Calculated properties

Experiment gives Ba2PdF6 (Cmce) a volume of 18.02 Å³/atom (diffraction). We ran r²SCAN+rVV10 on Ba2PdF6 (Cmce, No. 64) and found that its volume per atom is 16.1 A^3/atom. When CaPbSiO5 (C2/c, No. 15) is calculated with r2SCAN, the density is 5.67 g cm⁻³, the formation energy with respect to competing phases is 25 meV atom⁻¹ and the crystal binding energy relative to isolated atoms is 5.33 eV atom⁻¹. When the (201) surface of CuV2O6 (Pbam) is calculated with r2SCAN, the surface energy γ is 0.48 J m-2. We ran r²SCAN+U on Fe2W2MoO12 (C2/c) and found that its density is 4.26 g cm⁻³ and its formation energy with respect to competing phases is 30 meV atom⁻¹.